Within PBE, ordered ZnS0.4Se0.6 [I-4m2, No. 119] (+1.5% equibiaxial strain in (100)) is found to have a c-axis length of 28.50 angstrom, a volumetric mass density of 4.607 g/cc, an average nearest-neighbor distance ⟨d_NN⟩ of 2.429 angstrom, a shortest bond length from S to its first coordination sphere of 2.391 angstrom, a distance from S to its farthest first-shell neighbor of 2.410 angstrom and a lattice strain Δd/d_0 of the (100) planes of -0.993 %. Within PBE, ordered InAg2Cl2.5Br0.5 [P3m1, No. 156] (-1% equibiaxial strain in (10-10)) is found to have a c-axis length of 23.30 angstrom, a volumetric mass density of 3.942 g/cc, an average nearest-neighbor distance ⟨d_NN⟩ of 2.716 angstrom, a shortest bond length from Ag to its first coordination sphere of 2.596 angstrom, a distance from Ag to its farthest first-shell neighbor of 2.701 angstrom and a lattice strain Δd/d_0 of the (10-10) planes of 1.386 %. Within PBEsol, NiPTi4 [P4/mcc, No. 124] (+0.75% equibiaxial strain in (100)) is found to have a c-axis length of 4.922 angstrom, a volumetric mass density of 5.401 g/cc, an average nearest-neighbor distance ⟨d_NN⟩ of 2.516 angstrom, a shortest bond length from Ni to its first coordination sphere of 2.461 angstrom and a distance from Ni to its farthest first-shell neighbor of 2.560 angstrom. Within r2SCAN, Pd2CuPb [P-6m2] (at 4 GPa) (remark: doubtful) is found to have a c-axis length of 16.27 angstrom. Experimentally, unstrained LiGaO2 (R-3m) has a = 2.911, c = 14.466 Å (powder). Experimentally, unstrained LiGaO2 (phase not stated) has a density of 4187 kg/m³, or 4.187 g/cm³ (single crystal, orthorhombic 2mm). α-lithium gallium oxide (under uniaxial strain of +2.4% in the [11-20] direction) was studied in PBEsol, where its c-axis length equals 14.39 angstrom, its volumetric mass density equals 5.027 g/cc, its average nearest-neighbor distance ⟨d_NN⟩ equals 2.016 angstrom, its shortest bond length from O to its first coordination sphere equals 1.985 angstrom, its distance from O to its farthest first-shell neighbor equals 2.171 angstrom and its mean transverse strain ε_trans equals -0.517 %. Within PBE, Cd2Sc3Ta3 [P-4m2, No. 115] (-1% equibiaxial strain in (100)) is found to have a c-axis length of 8.411 angstrom, a volumetric mass density of 9.365 g/cc, an average nearest-neighbor distance ⟨d_NN⟩ of 2.965 angstrom, a shortest bond length from Ta to its first coordination sphere of 2.912 angstrom, a distance from Ta to its farthest first-shell neighbor of 3.155 angstrom and a lattice strain Δd/d_0 of the (100) planes of 1.053 %. boron arsenide [P-6m2, No. 187] was studied in rev-vdW-DF2 (remark: doubtful), where its c-axis length equals 7.384 angstrom. Ba2O6SnTi [P4/mmm, No. 123] (under uniaxial strain of +1% in the [100] direction) was studied in PBEsol, where its c-axis length equals 4.062 angstrom, its volumetric mass density equals 6.631 g/cc, its average nearest-neighbor distance ⟨d_NN⟩ equals 2.171 angstrom, its shortest bond length from Ba to its first coordination sphere equals 2.860 angstrom, its distance from Ba to its farthest first-shell neighbor equals 2.895 angstrom and its mean transverse strain ε_trans equals -0.229 %.